DFT results

Crystal; Space group; System; Functional; Remark; Result; experimental value
Ba2BiTaO6; R-3, rhombohedral; shear strain of +2.4% between the [1-100] and [0001] directions; HSE06; -; "computed minimum direct band gap 3.619 eV; strain energy 0.796 meV per atom; shearing stress 1.010 GPa"; Ba2BiTaO6 (R-3): band gap = 3.2 eV (film, 40 nm, optical absorption)
La2CoSn; Pnma, orthorhombic; -; PBEsol; -; "electronic DOS in a window of about ±0.4 eV centered on the Fermi energy 1.038 states/eV per atom; spin polarization near EF -11.88 %; max. atomic spin moment ms 0.685 Bohr magnetons"; -
Ti2Nb3Ru5; P4/mmm, tetragonal; -; PET-MAD-S 1.6 (machine-learned potential); -; "c44 67.23 GPa; Poisson's ratio νH in the Hill approximation 0.328; longitudinal wave speed cL in a polycrystal 5.341 km/s; transverse sound velocity vt of the polycrystalline aggregate 2.705 km/s; Debye temperature from elastic constants 362.4 K"; -
CdHg3STe3; Pmm2, orthorhombic; -; Stillinger-Weber (force field); -; K0 46 GPa; -
Pt6FeCo5; Immm, orthorhombic; -; PBEsol; -; net magnetization 1.21 μB/atom; -
CaSn2Zn3O6; P4mm, tetragonal; -; PBEsol+D3(BJ); -; electronic DOS in a window of about ±0.4 eV centered on the Fermi energy 0.039 states/eV per atom; -
Ag2CuAl4; R3m, rhombohedral; -; MACE-MPA-0 (machine-learned potential); -; lowest zone-centre optic mode frequency (negative when imaginary) 43.20 cm^-1; -
CsClF6; R-3m, rhombohedral; -; LDA; -; computed band-gap energy 3.16 eV; -
VMnFe4; F-43m, cubic; keeping the VMoFe4 lattice; r²SCAN; doubtful; "c44 106.2 GPa; max. atomic spin moment ms 3.781 Bohr magnetons; Poisson's ratio νH in the Hill approximation 0.233; longitudinal wave speed cL in a polycrystal 6.251 km/s; transverse sound velocity vt of the polycrystalline aggregate 3.687 km/s; Debye temperature from elastic constants 522.5 K"; -
Cu3AlS4; I-42m, tetragonal; -; r²SCAN; doubtful: the average over energy may be far from the value at the Fermi level itself, and can even change the other way; electronic DOS in a window of about ±0.2 eV centered on the Fermi energy 0.698 states/eV per atom; -
Sb4Te3; R-3m; +1.2% uniaxial strain along [0001]; rev-vdW-DF2; -; atomic volume 32.4 Å^3/atom; unstrained Sb4Te3 (R-3m): volume = 31.50 Å³/atom (293 K, diffraction)
Na4Ag2I5Cl; C2/m, monoclinic; -; HSE12; -; computed band-gap energy 3.55 eV; -
half-Heusler URhSb; -; -; BEEF-vdW; -; "electronic DOS in a window of about ±0.2 eV centered on the Fermi energy 2.323 states/eV per atom; mean Fermi speed 0.602 10⁵ m/s; spin polarization near EF 98.11 %; GH 35.86 GPa; isotropic Young's modulus in the Voigt–Reuss–Hill (VRH) scheme 96.70 GPa; c11 170.4 GPa"; -
Cu2V2Se3S3; Pm, monoclinic; uniaxially strained by +1.5% along [001]; rev-vdW-DF2; -; "electronic DOS in a window of about ±0.2 eV centered on the Fermi energy 0.615 states/eV per atom; strain energy 1.123 meV per atom; longitudinal stress in uniaxial tension (+) or compression (−) 1.240 GPa"; -
C7H5NS5; P-1, triclinic; uniaxially strained by -0.5% along [100]; r2SCAN+D3(BJ); -; computed band-gap energy 1.14 eV; -
W2B; I4/mcm, tetragonal; uniaxially strained by -0.75% along [001]; LDA; -; electronic DOS in a window of about ±0.2 eV centered on the Fermi energy 0.596 states/eV per atom; -